DFT results

When rock-salt barium oxide is calculated with rigid-ion Morse (force field), the average volume per atom is 21 Å³/atom.

We ran DFT (PBEsol) on Pd3In (Pm-3m) (+1.6% uniaxial strain along [110]) and found that its average volume per atom is 16 Å³/atom.

We ran r2SCAN meta-GGA on tetragonal TiNbRu2 (P4/mmm, tetragonal) and found that its average volume per atom is 15 Å³/atom.

When HfB2 (P6/mmm) is measured, the volume is 9.90 Å³/atom (diffraction). When AlB2-type hafnium diboride is calculated with HSEsol+SOC, the average volume per atom is 10 Å³/atom.

We ran DFT (PBEsol) on rhombohedral CaGa2Sb2O7 (R32, rhombohedral) and found that its average volume per atom is 16 Å³/atom.

We ran r2SCAN+rVV10 on Cd4S2SeTe (I-4m2) (at 1.5 GPa) and found that its average volume per atom is 22 Å³/atom.

We ran PET-OMat-S (machine-learned potential) on tetragonal Ni2RhAl (P4/mmm, tetragonal) and found that its average volume per atom is 12 Å³/atom.

We ran DFT-LDA on CaAu2AgZn2 (P-3m1) and found that its average volume per atom is 18 Å³/atom.

When double perovskite Ba2CdWO6 is calculated with HSEsol, the average volume per atom is 14 Å³/atom.

We ran r2SCAN meta-GGA on MgCd3S2Se2 (R3m) (+1% biaxial strain in the (0001) plane) and found that its average volume per atom is 21 Å³/atom.

When monoclinic ZrSn2S4Se2 (Cm, monoclinic) is calculated with rev-vdW-DF2, the average volume per atom is 25 Å³/atom.

We ran DFT (PBEsol) on La3Al4Ge2 (P-62m) and found that its average volume per atom is 22 Å³/atom.

In the lab, unstrained Li2O (Fm-3m) shows a volume of 8.18 Å³/atom (diffraction). When tetragonal Li2O (lithium oxide) (P4_2/mnm, tetragonal) ((110)-plane biaxial strain: -3.6%) is calculated with DFT (PBEsol), the average volume per atom is 9 Å³/atom.

We ran r2SCAN meta-GGA on CuAu-ordered Ga0.5Al0.5As (P-4m2, tetragonal) (under 8 GPa) and found that its average volume per atom is 21 Å³/atom.

When rhombohedral ordered Cd0.4Hg0.4Zn0.2S (R3m, rhombohedral) is calculated with DFT (PBEsol), the average volume per atom is 24 Å³/atom.

When S (Fddd) at ambient pressure is measured, the volume is 25.52 Å³/atom (diffraction). We ran PET-OMat-S+D3(BJ) (machine-learned potential) on orthorhombic S (sulfur) (Cmme, orthorhombic) (under 2 GPa) (remark: doubtful: it relaxed to a cell whose proportions differ from the given one's by over 8%) and found that its average volume per atom is 21 Å³/atom.

When InAlPSb (R3m) (+2.4% uniaxial strain along [1-100]) is calculated with HSE06 hybrid DFT, the average volume per atom is 28 Å³/atom.

When monoclinic ordered CdS0.25Se0.5Te0.25 (C2/m, monoclinic) is calculated with DFT (PBEsol), the average volume per atom is 23 Å³/atom.

We ran r2SCAN meta-GGA on monoclinic Li2ScMnSe4 (P2/m, monoclinic) and found that its average volume per atom is 20 Å³/atom.

We ran PET-OMat-S (machine-learned potential) on monoclinic BeHgS2 (Cm, monoclinic) ((001)-plane biaxial strain: +0.75%) and found that its average volume per atom is 20 Å³/atom.

We ran rVV10 on orthorhombic ordered Ta3Te1.5S0.5 (Amm2, orthorhombic) and found that its average volume per atom is 22 Å³/atom.

When CaPt3ZnAl (P2/m) is calculated with vdW-DF, the average volume per atom is 19 Å³/atom.

When orthorhombic HfMoGa (Imma, orthorhombic) is calculated with PET-MAD-S 1.6 (machine-learned potential), the average volume per atom is 17 Å³/atom.

We ran SOGGA on orthorhombic ordered InP0.75Sb0.25 (Amm2, orthorhombic) and found that its average volume per atom is 27 Å³/atom.